DFT results

At the PBEsol level, Li3TaO4 (space group I4/mmm) shows a heat of formation of -2.51 eV per atom.

In experiments on In2S3 (SOL-A), the formation enthalpy is -85 kcal/mol, or -0.737 eV/atom (298 K). According to PBE+D3(BJ), In₂S₃ (space group R3̄m, #166) has a heat of formation of -0.67 eV per atom.

According to rev-vdW-DF2, B2NSb (space group P-6m2) has a heat of formation of 1.59 eV per atom.

According to LDA, Cd₂Sc (space group I4₁/amd, #141) (remark: doubtful: it includes the strain energy of another functional's geometry) has a heat of formation of -0.21 eV per atom.

According to LDA, ordered Mg₀.₂₅Cd₀.₅Hg₀.₂₅Te (space group Pm, #6) has a heat of formation of -0.42 eV per atom.

According to PBEsol, Zr3TiSi4 (space group Pm) has a heat of formation of -0.96 eV per atom.

In the lab, Si3N4 (β, P63) shows a formation enthalpy of -827.8 kJ/mol. At the LDA level, willemite-II Si3N4 (space group I-43d) (remark: doubtful: it includes the strain energy of another functional's geometry) shows a heat of formation of -1.33 eV per atom.

According to LDA, ordered W₀.₅Mo₀.₅C (space group Pmm2, #25) (remark: doubtful: it includes the strain energy of another functional's geometry) has a heat of formation of -0.27 eV per atom.

According to revPBE, TlNiSb2 (space group P-4m2) has a heat of formation of 0.08 eV per atom.

According to r2SCAN, Hf2TiGeO8 (space group P2/m) (remark: doubtful: it includes the strain energy of another functional's geometry) has a heat of formation of -3.20 eV per atom.

At the PBE+D3 level, As₃In₆PSb₂ (space group P3m1, #156) (remark: doubtful: it includes the strain energy of another functional's geometry) shows a heat of formation of -0.17 eV per atom.

According to MACE-MPA-0 (machine-learned potential), HfO₆Pb₂Ru (space group Fm3̄m, #225) has a heat of formation of -1.91 eV per atom.

When OSr (Fm-3m) is measured, the formation enthalpy is -592 kJ/mol (298 K, Kubaschewski thermochemical tables). According to LDA, rock-salt OSr has a heat of formation of -3.07 eV per atom.

According to PET-OMat-S (machine-learned potential), AuGaScY (space group F4̄3m, #216) has a heat of formation of -0.70 eV per atom.

In the lab, Cl6Cs2LaNa (ideal cryolite (elpasolite), cubic, Fm-3m) shows a formation enthalpy of -2391 kJ/mol (single crystal, 298 K, solution calorimetry with thermochemical cycle). At the PBEsol level, Cl₆Cs₂LaNa (space group P4/mmm, #123) shows a heat of formation of -2.16 eV per atom.

According to PBE, Co₃Ti (space group I4/mmm, #139) has a heat of formation of -0.20 eV per atom.